According to DFT-r2SCAN, Sc5Pd2 (Cccm) has a bulk modulus B_0 of 83 GPa.
At the DFT-r2SCAN level, Zr6ReBi2 (P-62m) shows an average volume per atom of 22.8 A^3/atom.
According to DFT-r2SCAN, the (01-12) surface plane of Mn6Co6Ga3Ge (R-3m) has a work function Φ of 3.94 eV.
At the r2SCAN+rVV10 level, Ca2GeSe2S2 (Ama2) shows a crystal density of 3.69 g/cm^3, an energy relative to the most stable decomposition products of 30 meV/atom and a cohesive energy of 4.37 eV per atom.
At the r2SCAN's bands fitted to HSE06's (with spin-orbit coupling) level, BeGeN2 (Pna21) shows an E_g used (HSE06+SOC) of 5.03 eV.
According to DFT-r2SCAN, the (111) surface plane of Heusler LiNi2Ge (Fm-3m) (spin polarisation off) has a surface energy of 1.28 J m⁻².
At the r2SCAN, with independent particles level, BaAuSi (P213) shows an imaginary part of the film's refractive index at 365 nm of 2.67 and a film refractive index at 365 nm of 2.04.
According to r2SCAN, with independent particles, Tb4CS2 (Cmmm) has an imaginary part of the film's refractive index at 365 nm of 1.31 and a film refractive index at 365 nm of 2.16.
According to DFT-r2SCAN, Li2BaPbO4 (I-42m) has a crystal density of 6.03 g/cm^3, an energy relative to the most stable decomposition products of 48 meV/atom and a cohesive energy of 4.30 eV per atom.
According to r2SCAN+DMFT at 600 K with a fixed double counting, HfMn (Fd-3m) has a change in resistivity ρ on lowering the assumed scattering rate from Γ to Γ/10 of 24 %, a paramagnetic-state power factor at 600 K from dynamical mean-field theory of 0.0 μW/(cm K²) and an electronic thermal conductivity at 600 K from DMFT of 10.95 W m-1 K-1.
At the DFT-r2SCAN level, Gd2S3-type scandium(III) oxide shows a crystal density of 4.44 g/cm^3, an energy relative to the most stable decomposition products of 151 meV/atom and a cohesive energy of 7.02 eV per atom. When Sc2O3 (Ia-3) is measured, the cohesive energy is 7.03 eV per atom (with the zero-point motion left in, extrapolated to 0 K, from enthalpies of formation and atomisation). When Sc2O3 (body-centred cubic, Ia-3) is measured, the density is 3.864 g/cm³.
According to r2SCAN+rVV10, the (111) surface plane of Cs2AgNdBr6 (Fm-3m) has a surface energy of 0.24 J m⁻².
At the r2SCAN+U level, Sr2FeUO6 (P21/c) shows a crystal density of 6.68 g/cm^3 and an energy relative to the most stable decomposition products of 19 meV/atom.
At the HSE06+D3 level, MgSeO3 (Pnma) shows a net magnetization of 0.00 μB/atom.
At the DFT-PBEsol level, Heusler LiAg2Sn (Fm-3m) shows a net magnetization of 0.00 μB/atom.
At the r2SCAN+U level, trilayer nickelate La-438 shows a calculated energy gap of 0.96 eV.
At the r2SCANh level, Ruddlesden-Popper Ba2ZrO4 shows an average volume per atom of 16.8 A^3/atom. In experiments on Ba2ZrO4 (I4/mmm), the volume is 17.16 Å³/atom (diffraction).
At the rev-vdW-DF2 level, HgZrS2 (R-3m) shows a formation energy per atom of -1.21 eV per atom.
According to DFT-r2SCAN, Sr3Mg6In5 (Immm) has a superconducting gap variation across the Fermi surface (r2SCAN, SOC-corrected where applicable) of 40 %, a clean-limit λ_L (r2SCAN, SOC-corrected where applicable) of 72 nm, a r2SCAN superconducting coherence length in the clean limit, including any spin-orbit correction of 312 nm, an electron–phonon coupling constant times mean square phonon energy (r2SCAN, including any spin–orbit correction) of 112 meV², a r2SCAN logarithmically averaged phonon energy ħω_log, with the spin-orbit coupling correction if any of 9.9 meV and a clean-limit depairing current density of 6.2 MA/cm².
At the DFT-r2SCAN level, magnesium hydroxide fluoride (Mg(OH)F) (Pnma) shows a shear modulus of elasticity of 50 GPa and a Young's modulus E of 122 GPa.
According to r2SCAN+rVV10, Sm3TaO7 (C2221) has a formation energy per atom of -3.71 eV per atom.
At the r2SCAN+rVV10 level, Y3Ni4Zn2 (Amm2) shows a formation energy per atom of -0.36 eV per atom.
At the PBEsol, with HSE06's band energies level, CsRb(SH)2 (I4/m) shows a μ_e ∥ c in a uniaxial crystal of 45 cm2/V·s.
According to r2SCAN+rVV10, Ti4CN3 (R-3m) has a formation energy per atom of -1.79 eV per atom.
At the Boltzmann equation in r2SCAN+U level, spinel iron(II) orthogermanate (temperature: 300, grain: 50) (remark: without scattering by spins) shows an orientation-averaged phonon thermal conductivity at T = 300 K from r²SCAN+U Boltzmann transport calculations of 13.84 W m-1 K-1, a κ_lat along the lowest-conductivity axis (T = 300 K, BTE, r²SCAN+U) of 13.05 W m-1 K-1, a ratio of maximum to minimum directional lattice thermal conductivity at 300 K from the Boltzmann transport equation with r2SCAN+U of 1.09 and a κ_l,avg at T = 300 K and grain size d = 50 nm from r²SCAN+U of 7.2 W m-1 K-1.
At the r2SCANh level, NaAl5Ti2O12 (Pbam) shows a static ε_r of 17.6.
At the DFT-r2SCAN level, Sc3MgRu4 (Im-3m) shows a shear modulus of elasticity of 56 GPa and a Young's modulus E of 149 GPa.
According to r2SCAN+U, B-phase vanadium(IV) oxide has a highest magnetic moment on any atom of 1.05 μB, a saturation magnetization of 0.34 T, a magnitude of the spin polarization at the Fermi level of 100 % and a min(E_non-FM) − E_FM of 7 meV per magnetic atom.
At the DFT-r2SCAN level, orthorhombic perovskite calcium zirconium sulfide shows an average volume per atom of 22.3 A^3/atom.
According to r2SCANh, TbCuTe2 (P3m1) has an average volume per atom of 28.3 A^3/atom.
At the r2SCAN with independent particles and HSEsol's gap, where absorption reaches 1 per μm level, chalcopyrite cadmium germanium diphosphide (I-42d) (gap: own, wavelength: 589, thickness: 500) shows a photon energy at which the absorption coefficient reaches 1 μm⁻¹ of 1.97 eV.
At the DFT-r2SCAN level, Li6Mg3Ga (P21/m) shows a plasma energy ħω_p (r2SCAN) of 5.05 eV, a r2SCAN resistivity of a square wire of width 8 nm at 300 K of 26.6 μΩ cm, an electrical resistivity due to phonon scattering at 77 K, calculated with Ziman's formula and the r2SCAN functional of 3.69 μΩ cm, a Drude relaxation time at 300 K (r2SCAN) of 8.8 fs, a r2SCAN relative temperature coefficient of the electron-phonon resistivity, d(ln ρ)/dT, at 300 K of 0.368 % per K and a resistivity anisotropy ρ_max/ρ_min (r2SCAN) of 1.76.